[r2SCAN+rVV10] monoclinic C5H3BrN2S [P21/c, no. 14]: volume = 13 A^3/atom; vs experimental value: volume 13.05 Å³/atom (100 K, diffraction)
[r2SCAN] HoAsO [Imm2]: volume = 18 A^3/atom
[r2SCAN] Sc2Ni21B6 [Fm-3m]: volume = 10 A^3/atom; vs experimental value: volume 10.25 Å³/atom (293 K, diffraction)
[r2SCAN+U+rVV10] rhombohedral Li2PbMnI6 [R3, no. 146]: volume = 34 A^3/atom
[r2SCAN] tetragonal LaCoGaN [P4/nmm, no. 129]: volume = 16 A^3/atom
[r2SCAN] orthorhombic Cs2ZnPb [Cmcm, no. 63]: volume = 45 A^3/atom
[r2SCAN] tetragonal Mg3InGa2 [P4/mmm, no. 123]: volume = 20 A^3/atom
[r2SCAN] monoclinic NaLuAs2O7 [C2, no. 5]: volume = 14 A^3/atom
[r2SCAN] CaTiPt2 [P4/mmm]: volume = 18 A^3/atom
[r2SCAN+rVV10] tetragonal Cs2TcOBr5 [I4mm, no. 107]: volume = 32 A^3/atom
[r2SCAN] hexagonal MgAg3Zn3 [P63/m, no. 176]: volume = 16 A^3/atom
[r2SCAN] tetragonal CaZr2Ir3 [P4/mmm, no. 123]: volume = 19 A^3/atom
[r2SCAN+rVV10] triclinic CuZnI3 [P-1, no. 2]: volume = 33 A^3/atom
[r2SCAN+rVV10] triclinic C11H12O5 [P1, no. 1]: volume = 8 A^3/atom; vs experimental value: volume 9.26 Å³/atom (291 K, diffraction)
[r2SCAN] tetragonal CeGdAs [I4/mmm, no. 139]: volume = 25 A^3/atom
[r2SCAN+U] monoclinic Ba2Mo3O10 [C2/m, no. 12]: volume = 14 A^3/atom
[r2SCAN] BaPt4In6 [P-6m2]: volume = 22 A^3/atom
[r2SCAN+rVV10] monoclinic Y4SiBiSe2 [P2/m, no. 10]: volume = 26 A^3/atom
[r2SCAN] tetragonal AuInGa [P4/nmm, no. 129]: volume = 21 A^3/atom
[r2SCAN+rVV10] monoclinic C8H4N2 [P21/c, no. 14]: volume = 11 A^3/atom; vs experimental value: volume 11.77 Å³/atom (293 K, diffraction)
[r2SCAN] hexagonal Ba3MgTiWO9 [P63mc, no. 186]: volume = 14 A^3/atom
[r2SCAN+rVV10] orthorhombic Ca3SbP [Pmma, no. 51]: volume = 29 A^3/atom
[r2SCAN] tetragonal MnRh2Cu [P4/mmm, no. 123]: volume = 13 A^3/atom
[r2SCAN] tetragonal Y2NiAu3Ga4 [P-4m2, no. 115]: volume = 19 A^3/atom
[r2SCAN] Y2RuRh [Fm-3m]: volume = 20 A^3/atom
[r2SCAN] trigonal Sr3Pd4Sn2As2 [P-3m1, no. 164]: volume = 24 A^3/atom
[r2SCAN] monoclinic SrCuInP2 [C2/m, no. 12]: volume = 24 A^3/atom
[r2SCAN+rVV10] trigonal NaCaScBr6 [P-31c, no. 163]: volume = 30 A^3/atom
[r2SCAN] tetragonal Sc2NbMn5B2 [P4/mbm, no. 127]: volume = 13 A^3/atom
[r2SCAN] tetragonal Ca2LaZn [I4/mmm, no. 139]: volume = 34 A^3/atom
[r2SCAN] hexagonal Y3CuIn3Ge2 [P-62m, no. 189]: volume = 22 A^3/atom
[r2SCAN] cubic Mn2Zn11 [I-43m, no. 217]: volume = 14 A^3/atom